Calculated properties

## rock-salt BaO [Fm-3m]
vdW-DF2 results
isotropic shear modulus: 36.1 GPa
effective isotropic Young modulus Y: 91.7 GPa
effective isotropic Poisson ratio: 0.270
C11: 115 GPa
C12: 42.4 GPa
C13: 42.4 GPa
measured: shear modulus 35.55 GPa (rock salt, single crystal, 298 K, Hill average from single-crystal constants, ultrasonic pulse), Poisson's ratio 0.256 (rock salt, single crystal, 298 K, Hill average from single-crystal constants, ultrasonic pulse), C11 126.14 GPa (rock salt, 298 K), C12 48.1 GPa (single crystal, 293 K, ultrasonic)

## chalcopyrite magnesium silicon diphosphide, structure relaxed at the r²SCAN level
DD-RSH-CAM results
calculated bandgap energy: 2.2 eV
measured: band gap 2.34 eV (chalcopyrite, UV-vis-NIR transmittance)

## gamma-cuprous iodide [F-43m]
r2SCAN0 results
isotropic shear modulus: 14.6 GPa
effective isotropic Young modulus Y: 39.1 GPa
effective isotropic Poisson ratio: 0.336
C11: 51.1 GPa
C12: 34.2 GPa
C13: 34.2 GPa
measured: C11 45.1 GPa (sphalerite), C12 30.7 GPa (sphalerite)

## orthorhombic indium orthovanadate (InVO4) [Cmcm]
r2SCANh results
average volume per atom: 13 Å3/atom
measured: volume 13.53 Å³/atom (diffraction)

## galena (lead sulphide), structure relaxed with r2SCAN+rVV10
QSGW with the vertex results
calculated minimum direct band gap: 0.98 eV
measured: smallest direct gap 0.41 eV (rocksalt, 300 K)

## orthorhombic perovskite neodymium scandium oxide
r²SCAN results
lattice parameter a: 5.800 Å
b: 8.020 Å
unit-cell edge length c: 5.579 Å
measured: a = 5.777, b = 8.005, c = 5.577 Å (diffraction, on the paper's own axes)

## orthorhombic Ba3Tb2P4S16 [Pbcn], structure relaxed at the r²SCAN level
LC-ωPBE results
remark: 4f levels left out
calculated minimum direct band gap: 8.51 eV

## chalcopyrite-type zinc tin diphosphide
r2SCAN+D4 results
lattice parameter a: 5.631 Å
unit-cell edge length c: 11.280 Å
measured: a = 5.652, c = 11.305 Å (chalcopyrite, 298 K)

## chalcopyrite AgFeSe2 [I-42d], on the r2SCAN structure
PBEsol-1/2 results
calculated bandgap energy: 0.7 eV
measured: band gap 0.23 eV (chalcopyrite)

## tetragonal dimolybdenum nitride (Mo2N) [I4_1/amd]
r²SCAN results
average volume per atom: 12 Å3/atom
measured: volume 11.76 Å³/atom (diffraction)

## monoclinic hexavanadium tridecaoxide (V6O13) [C2/m]
DFT-LDA results
ΔE_f: -2.7 eV per atom
measured: formation enthalpy -4420 kJ/mol, or -2.41 eV/atom (298 K)

## rhombohedral caesium germanium iodide (CsGeI3) [R3m]
r2SCAN0 results
calculated bandgap energy: 2.2 eV
measured: band gap 1.6 eV

## buetschliite (K2Ca(CO3)2)
BLYP results
isotropic shear modulus: 19.7 GPa
effective isotropic Young modulus Y: 50.1 GPa
effective isotropic Poisson ratio: 0.275
C11: 102 GPa
C12: 29.5 GPa
C13: 17.4 GPa

## α-chromium metal
vdW-DF2 results
average volume per atom: 12 Å3/atom
measured: volume 11.99 Å³/atom (diffraction)

## Y-124 (Y124)
revPBE+D3, Reuss's bound, as under hydrostatic pressure results
bulk elastic modulus: 104 GPa
measured: bulk modulus 112 GPa (powder, X-ray diffraction)

## fluorite calcium difluoride
r2SCAN+D3 results
bulk elastic modulus: 92 GPa
measured: bulk modulus 88 GPa (cubic, polycrystal, 293 K)

## chalcopyrite zinc tin diarsenide [I-42d], structure relaxed with r2SCAN+rVV10
r2SCAN0 results
calculated minimum direct band gap: 1.55 eV
measured: band gap 0.7 eV (polycrystal, thermal gap from Arrhenius slope of high-temperature conductivity)

## tetragonal La3Si2 [P4/mbm]
r²SCAN results
lattice parameter a: 7.961 Å
unit-cell edge length c: 4.468 Å
measured: a = 7.87, c = 4.5 Å

## cubic thallium vanadium sulfide (Tl3VS4) [I-43m], structure relaxed with r2SCAN+rVV10
DD-r2SCANH with spin-orbit coupling results
calculated bandgap energy: 2.9 eV
measured: band gap 1.8 eV

## B1 magnesia, r2SCAN-D4 optimized structure
r²SCAN results
remark: of the electrons alone, at long wavelengths
refractive index: 1.73
optical birefringence: 0.000
measured: refractive index 1.736 (mean index)

## monoclinic ordered Ba0.6Sr0.4TiO3 [C2/m]
HSE06+D3 results
average volume per atom: 12 Å3/atom

## Mg2Si [Fm-3m]
B3LYP results
isotropic shear modulus: 49.0 GPa
effective isotropic Young modulus Y: 113 GPa
effective isotropic Poisson ratio: 0.158
C11: 124 GPa
C12: 20.9 GPa
C13: 20.9 GPa
measured: shear modulus 47.6 GPa (Voigt average from measured stiffnesses), Young's modulus 117 GPa, Poisson's ratio 0.18, C11 121 GPa (300 K), C12 22 GPa

## LiSrBO3 [P21/c], on the r2SCAN structure
G0W0 and the Bethe-Salpeter equation, for the lowest exciton, which may be dark or indirect results
remark: estimated for the indirect exciton, with the direct one at 6.84 eV
calculated optical band gap energy: 6.57 eV
measured: LiSrBO3 (P21/c): optical gap 5.81 eV (powder, Gd-doped phosphor study, sol-gel, diffuse reflectance)

## orthorhombic bismuth zinc oxyborate (Bi2ZnB2O7) [Pba2], structure relaxed at the r²SCAN level
HSE06 with spin-orbit coupling results
calculated bandgap energy: 3.4 eV
measured: Bi2ZnB2O7 (phase not stated): band gap 3.03 eV

## LiGdF4 [I41/a]
vdW-DF3-opt2 results
isotropic shear modulus: 30.5 GPa
effective isotropic Young modulus Y: 81.4 GPa
effective isotropic Poisson ratio: 0.333
C11: 113 GPa
C12: 56.1 GPa
C13: 62.4 GPa

## hexagonal CaTa4O11 [P6_322]
HSEsol results
remark: of the electrons alone, at long wavelengths
refractive index: 2.10
optical birefringence: 0.0615

## B2 HfRu
optB88-vdW results
ΔE_f: -0.8 eV per atom
measured: formation enthalpy -183.6 kJ/mol (calorimetry)

## α-titanium sesquioxide
vdW-DF2 results
lattice parameter a: 5.199 Å
unit-cell edge length c: 14.125 Å
measured: a = 5.155, c = 13.61 Å (corundum)

## wurtzite-stannite CZSiS
HSE06+D3 results
calculated bandgap energy: 2.8 eV
measured: band gap 2.94 eV (orthorhombic, wurtzite-derived)

## trigonal Pd2In3 [P-3m1]
LAK results
average volume per atom: 21 Å3/atom

## Bi2MoO6 [P21/c]
revPBE results
remark: it relaxed far from the starting structure
lattice parameter a: 18.177 Å
b: 25.274 Å
unit-cell edge length c: 6.094 Å
crystallographic angle β: 95.07 deg

## zinc-blende AlP [F-43m]
BEEF-vdW results
remark: without LO-TO splitting
highest phonon wavenumber at q = 0 (without LO–TO splitting): 430 1/cm
measured: zone-centre TO phonon 54.62 meV (zincblende, 300 K)